Calculated properties

[r2SCAN+SOC] TiNb2SiGe5 (No. 5): E_form = -0.4 eV atom⁻¹
[BEEF-vdW] Zr5TiPt4Ni2 (No. 6) (remark: doubtful: it includes the strain energy of another functional's geometry): E_form = -0.8 eV atom⁻¹
[HSE] Ta3W2Mo2 (No. 2) (remark: doubtful: it includes the strain energy of another functional's geometry): E_form = -0.1 eV atom⁻¹
[HSE] Sc3Cu2 (No. 123) (remark: doubtful: it includes the strain energy of another functional's geometry): E_form = -0.2 eV atom⁻¹
[r2SCAN+D3(BJ)] Pt3TiTeSe7 (Cm): E_form = -0.6 eV atom⁻¹
[vdW-DF2] RbSe (No. 189): E_form = -1.0 eV atom⁻¹
[r²SCAN] FePt5Zn4 (P4/mmm): E_form = -0.6 eV atom⁻¹
[r²SCAN] Pt5Cu (No. 123): E_form = 0.0 eV atom⁻¹
[GGA-PBEsol] Ba2Ir2S3O (No. 6): E_form = -1.2 eV atom⁻¹
[LDA] TiCu2 (Cmcm) (remark: doubtful: it includes the strain energy of another functional's geometry): E_form = -0.1 eV atom⁻¹
[GGA-PBEsol] Ge6TeS5 (Cm): E_form = -0.2 eV atom⁻¹
[r²SCAN] Nb12SeS3 (No. 202): E_form = -0.2 eV atom⁻¹
[rMS-RPBEl] double perovskite La2ZnPtO6 (remark: doubtful: it includes the strain energy of another functional's geometry): E_form = -2.1 eV atom⁻¹
[MACE-MPA-0 (machine-learned potential)] La3Cu2Sn2 (No. 71): E_form = -0.5 eV atom⁻¹
[LDA] K2RuCl4Br2 (No. 139) (remark: doubtful: it includes the strain energy of another functional's geometry): E_form = -1.3 eV atom⁻¹
[GGA-PBEsol] ZnTe (No. 186): E_form = -0.4 eV atom⁻¹ [measured: ZnTe (F-43m): formation enthalpy = -119 kJ/mol, or -0.618 eV per atom (at 298 K)]
[MACE-MPA-0 (machine-learned potential)] Sc4CTeS (No. 74): E_form = -0.9 eV atom⁻¹
[PET-OMat-S (machine-learned potential)] Pt5Cu7 (C2/m): E_form = -0.1 eV atom⁻¹
[r2SCAN+D3(BJ)] GaSnTe (No. 166): E_form = -0.2 eV atom⁻¹
[rVV10] Zr2TiS3Se3 (No. 8): E_form = -1.4 eV atom⁻¹
[r2SCAN+D3(BJ)] HfZr2Se3Te2S (Cm): E_form = -1.4 eV atom⁻¹
[GGA-PBEsol] Na2PbI4 (Cmmm): E_form = -1.2 eV atom⁻¹
[PET-OMat-S+D3(BJ) (machine-learned potential)] Mg4Zn4TeSe7 (No. 6): E_form = -0.9 eV atom⁻¹
[HSE] monoclinic LaTaO4: E_form = -3.4 eV atom⁻¹
[r2SCAN+rVV10] CrZrTaC3 (No. 44): E_form = -0.6 eV atom⁻¹
[GGA-PBEsol] ZrV4Ru5 (P4/mmm): E_form = -0.3 eV atom⁻¹
[GGA-PBEsol] Ca4AlGa3As4O4 (No. 8): E_form = -1.7 eV atom⁻¹
[PET-OMat-S (machine-learned potential)] Ge4S6SeTe (No. 160): E_form = -0.1 eV atom⁻¹
[r²SCAN] MoPd3Se8 (No. 148) (remark: doubtful: a missing or small moment may come from starting with too little spin, or none): E_form = -0.3 eV atom⁻¹
[mBEEF] CaIn2PbBr6 (No. 146): E_form = -1.3 eV atom⁻¹
[PET-MAD-S 1.6 (machine-learned potential)] PdGeSe4 (No. 10) (remark: doubtful: it includes the strain energy of another functional's geometry): E_form = -0.2 eV atom⁻¹
[HSE] SrCa2Zn2 (I4/mmm): E_form = -0.1 eV atom⁻¹